DFT results

PBE0 run on cubic BaSnO3 finished: calculated E_gap = 3.3 eV; vs observed: band gap = 3.17 eV (cubic perovskite, single crystal, 5 K, optical absorption)
HSE06@PBE run on Li2NbBiO6 [R-3], (11-20) surface, 7.8 Å film finished: calculated E_gap = 2.6 eV
revPBE run on WC-type MoP, (11-20)-oriented surface, 4.8 Å slab finished: calculated E_gap = 0.0 eV; vs observed: bulk MoP (P-6m2): band gap = 0 eV (a metal, no gap)
HSE06 run on In6Ga2Se3S5, two-dimensional (2D) nanosheet finished: calculated E_gap = 2.8 eV
WC run on akimotoite (MgSiO3) finished: calculated E_gap = 6.0 eV; vs observed: MgSiO3 (enstatite, Pbca): band gap = 8.8 eV (300 K, normal-incidence specular reflectance)
rev-vdW-DF2 run on WMo2 [Fmmm, #69] finished: calculated E_gap = 0.0 eV
HSE06@PBE run on zinc-blende GaSb [F-43m], (110) surface, 8.6 Å film finished: calculated E_gap = 1.0 eV; vs observed: bulk GaSb (zinc-blende, F-43m): band gap = 0.68 eV (direct)
HSE06@PBE run on zincite (ZnO), (10-10)-oriented surface, 8.5 Å slab finished: calculated E_gap = 2.7 eV; vs observed: bulk ZnO (P63mc): band gap = 3.37 eV (300 K)
HSE06@PBE run on zinc-blende AlAs, (110)-oriented surface, 16.2 Å slab finished: calculated E_gap = 1.7 eV; vs observed: bulk AlAs (zincblende, F-43m): band gap = 2.15 eV (300 K, indirect, excitonic gap, photoluminescence)
r2SCAN+D3(BJ) run on LiAuI4 [P21/c], sheet, 2 layers finished: calculated E_gap = 0.9 eV
PBE run on Ca2Ti2O5S [Amm2, #38] finished: calculated E_gap = 1.9 eV
PBEsol run on tetragonal SrTiO3 [I4/mcm] finished: calculated E_gap = 2.0 eV; vs observed: band gap = 3.26 eV (perovskite, single crystal, 3 K, optical absorption)
RPBE run on PtNiGe2 [Pmn21], (010) surface, 11.2 Å film finished: calculated E_gap = 0.0 eV
r2SCAN run on TiVO4 [P-421m, #113], (100)-oriented surface, 9.1 Å slab finished: calculated E_gap = 0.3 eV
LDA run on ordered In0.5Al0.5N [Pmn21, #31], (100)-oriented surface, 9.9 Å slab finished: calculated E_gap = 1.3 eV; vs observed: In0.5Al0.5N (alloy, wurtzite, P63mc): optical gap = 2.56 eV (film, sputtered on sapphire, degenerate n-type 10^20-10^21 cm-3, Burstein-Moss shifted)
LDA (VWN) run on tetradymite-type Sb2SeTe2 [R-3m], sheet, 2 layers finished: calculated E_gap = 0.3 eV; vs observed: bulk Sb2SeTe2 (R-3m): band gap = 0.34 eV (296 K, optical transmission)
HSE06 run on HfMoO5 [Pm] finished: calculated E_gap = 1.9 eV
PBEsol run on Li2AgCl3 [Immm, #71] finished: calculated E_gap = 2.5 eV
PBEsol run on PdSi, (001) film, about 12 Å thick, with Ge for the outermost Si finished: calculated E_gap = 0.0 eV
r2SCAN run on CdSn5O6 [Pmm2, #25], two-dimensional (2D) nanosheet, layer number N = 1 finished: calculated E_gap = 1.8 eV
PBE+D2 run on Cd6Te5Se [P31m, #157] finished: calculated E_gap = 0.5 eV
HSE06@PBE run on CuPt-ordered In0.5Ga0.5P, (11-20)-oriented surface, 8.0 Å slab finished: calculated E_gap = 2.0 eV; vs observed: bulk In0.5Ga0.5P (CuPt-ordered, R3m): band gap = 1.85 eV (298 K, ordered alloy, smallest gap observed)
HSE06@PBE run on ilmenite MgSnO3 finished: calculated E_gap = 4.4 eV; vs observed: MgSnO3 (phase not stated): optical gap = 3.38 eV (film, direct allowed, spray-deposited from 1:1 Mg:Sn solution, annealed at 500 C, Tauc plot)
HSE06@PBE run on Zr2PbSiO8 [I-4m2, #119] finished: calculated E_gap = 3.9 eV